PBE gives the (1 0 0) facet of RuB2-type OsB2 (7.2 Å slab) a density of states within about 0.2 eV of the Fermi level of 0.293 states/eV per atom. r²SCAN predicts that LuFe2 (Fd-3m) has a density of states within about 0.4 eV of the Fermi level of 0.727 states/eV per atom, a spin polarisation near the Fermi level of -35.40 % and a largest spin moment on one atom of 2.311 μB. In experiments on it, the ordered moment is 1.67 μB (for Fe, polarized neutron scattering). PBE predicts that the (0 0 1) facet of bcc Fe (12.5 Å slab) has a net moment of 2.41 μB/atom. PBEsol gives Zn4Hf3ZrO12 (R3) an energy of formation of -2.71 eV/atom. LAK predicts that Ti4C3N (Pm-3m) has a density of states within about 0.4 eV of the Fermi level of 0.220 states/eV per atom. PBE gives YSc5N6 (#12) an energy of formation of -1.85 eV/atom. PBE gives the (1 1 1) facet of Cu2O (#224) (7.5 Å slab) an electron affinity of 4.28 eV. In the lab, Cu2O (cuprite, Pn-3m) shows an electron affinity of 3.1 eV (300 K, approximate value). vdW-DF-cx gives the neutral H_{i} defect in ordered Ga0.5Al0.5As (#156) (36-atom host supercell) (remark: doubtful) a computed widest gap near the Fermi level of 0.740 eV.